Simulation summary

Crystal & Symmetry & Theory & Remark & Result & experiment \\
\hline
KLaTiO4 & P4/nmm & AM05 & - & volume 14 Å³ per atom & volume = 14.20 Å³/atom (298 K, diffraction) \\
cubic potassium trifluorocobaltate(II) & - & DFT (PBEsol) & not the ground state & formation energy -2.2 eV per atom & - \\